DFT results

At the DFT (PBEsol) level, the (010) surface plane of Ba3Zn2P4 (barium zinc phosphide) (C2/m, No. 12) (6.5-Å-thick slab) shows a surface formation energy of 0.8 J m⁻².
At the DFT (PBEsol) level, the (001) surface of Mg4Pt2Ga3 (C2/m) (10.9 Å film) (remark: doubtful) shows a density of states within about 0.2 eV of the Fermi energy of 0.418 states/eV per atom.
According to WC, the (0001) surface plane of NiSnO3 (nickel tin oxide) (R-3, No. 148) (9.2-Å-thick slab) has a maximum local spin moment of 1.542 μB.
At the DFT (PBEsol) level, I substituting for S (site 2 of 3) in Cu2ZnSiS4 (Pmn21) (1 in 16) shows a cell spin magnetic moment of 0.926 μB and a maximum local spin moment of 0.196 μB.
At the r2SCAN meta-GGA level, the (100) surface of D023 MgAg3 (I4/mmm) (10.2 Å film) shows an E_vac − EF of 4.0 eV.
At the SCAN+rVV10 level, CaRh4P3 (P4/mmm) shows a density of states within about 0.4 eV of the Fermi energy of 0.345 states/eV per atom.
When AgCNS (C2/c) is measured, the band gap is 3.4 eV (powder, nanostructure, diffuse reflectance). According to DFT (PBEsol), B_C in monoclinic AgCNS (substituted fraction x = 1/8) has a theoretical maximum gap around the Fermi energy of 2.194 eV and a theoretical ε(lowest unoccupied) − ε(highest occupied) of 0.000 eV.
According to r2SCAN+SOC, the (100) surface of BaMgAg (P4/nmm) (7.0 Å film) has a surface formation energy of 0.6 J m⁻².